Cu4Pt5W [P4/mmm] by vdW-DF (remark: doubtful: it includes the strain energy of another functional's geometry) → formation energy -0.12 eV per atom
Al2AsSb [Pmc21], (010) surface, 7.2 Å film by DFT (LDA) → electron affinity 4.25 eV
PrRh2Si2 [I4/mmm], (100) facet, 4.0 Å thick film by PBEsol+U+SOC (remark: doubtful: it includes the strain energy of another functional's geometry) → surface energy 1.95 J/m²
AgIrRu6 [P4/mmm], neutral interstitial O (O(i)), 32-atom host supercell by r2SCAN+D3(BJ)-ATM → density of states within about 0.4 eV of the Fermi level 1.048 states/eV per atom
zircon-type scandium vanadate by HISS → calculated smallest direct gap 4.980 eV; vs experimental value: optical gap 3.49 eV (77 K, lowest band of the luminescence excitation spectrum)
Co8Cr [I4/mmm] by DFT-PBEsol (remark: doubtful) → magnetic moment 0.94 μB per atom
Ag4Zn [C2/m] by DFT-HSE06 → density of states within about 0.4 eV of the Fermi level 0.231 states/eV per atom
PS4Sr [P-1], (001) facet, 14.9 Å thick film by HSE12 → calculated smallest direct gap 4.066 eV
AgSn2As3 [Cc], (010) surface, 6.4 Å film by PET-OMat-S (machine-learned potential) → surface energy 0.43 J/m²
YSi2 [P6/mmm], Re substituting for Y, 25% Re by DFT (LDA) → density of states within about 0.4 eV of the Fermi level 0.429 states/eV per atom
SrZrSe3 (strontium zirconium selenide) [Pnma], (010) facet, 3.9 Å thick film by N12 → electron affinity 4.19 eV
Pd4Pt5Rh [P4/mmm], (110) facet, 5.8 Å thick film by DFT-HSE06 → work function 5.43 eV
Bi2Si2O7 [C2/m] by evGW@r2SCAN → calculated band gap 4.34 eV
ilmenite-type zinc metasilicate [R-3], (11-20) facet, 7.1 Å thick film by DFT-HSE06 → calculated band gap 4.70 eV
B27-titanium monoboride by DFT-HSE06 → density of states within about 0.2 eV of the Fermi level 0.332 states/eV per atom
CFeLaN [P4/nmm], (100) facet, 5.4 Å thick film by DFT-r2SCAN → work function 2.83 eV
MgSn2 [C2/m], (110) facet, 6.1 Å thick film by DFT-r2SCAN → density of states within about 0.2 eV of the Fermi level 0.312 states/eV per atom
CNTa2 [Cmc21], (110) facet, 4.1 Å thick film by PET-OMat-S (machine-learned potential) → surface energy 2.46 J/m²
CuGaMg2Se4 [I-42m], As on the Se site (As(Se)), substitution level 1/20 by DFT-r2SCAN → lattice constant a 5.787 Å, lattice constant c 11.50 Å, mean distance from the doped site to its 4 nearest neighbours 2.480 Å, change in volume per atom 0.241 %
BaKSb [P63/mmc], (11-20) facet, 8.9 Å thick film by PET-OMAD-S (machine-learned potential) → surface energy 0.39 J/m²
Ni2RuSi4W2 [P3m1] by DFT-PBEsol → lowest optical phonon at the zone centre (negative if imaginary) 79.02 cm⁻¹
CaCs2I4 [I4/mmm], Br on the I site (Br(I)) (2-fold site), substitution level 1/20 by DFT-HSE06 (remark: doubtful: it includes the strain energy of another functional's geometry) → substitution energy -0.42 eV
H5La2 [I41/amd], neutral interstitial C (C(i)), 28-atom host supercell by DFT-HSE06 → density of states within about 0.4 eV of the Fermi level 0.004 states/eV per atom
CaLaS2 [P4/mmm], (110) facet, 11.5 Å thick film by DFT-r2SCAN → mean distance to the nearest neighbour 2.821 Å, distance between the film's outermost nuclei 8.934 Å, shortest distance between two atoms 2.755 Å
NaFeO6I [P312], (11-20) surface, 7.5 Å film by DFT-r2SCAN → magnetic moment 0.37 μB per atom
CaGaScZn [F-43m], (110) facet, 9.7 Å thick film by DFT-r2SCAN → mean distance to the nearest neighbour 2.876 Å, distance between the film's outermost nuclei 8.531 Å, shortest distance between two atoms 2.767 Å
YPo [Fm-3m], (10-10) surface, 5.1 Å film by PET-MAD-S 1.6 (machine-learned potential) → surface energy 0.37 J/m²
MgCd2Hg2S5 [Imm2], (100) surface, 4.1 Å film by DFT-r2SCAN → surface energy 0.34 J/m²
BeGaN3Si [Cc] by DFT-HSE06 → volume 9.2 Å³ per atom
PbFAt, Sb substituting for Pb in a sheet, 1 in 8 by DFT-PBEsol (remark: doubtful) → electron affinity 4.36 eV
NaCl-type thorium monocarbide, (001) facet, 7.9 Å thick film by DFT-r2SCAN → calculated band gap 0.00 eV; vs experimental value: bulk ThC (Fm-3m): band gap 0 eV (a metal, no gap)
BiIn2O8Ru [Cmmm], neutral vacant In site (Va(In)), 24-atom host supercell by PBEsol+DMFT → largest lasting moment of a d shell in the paramagnet 0.521 μB, largest instantaneous moment of a d shell 1.701 μB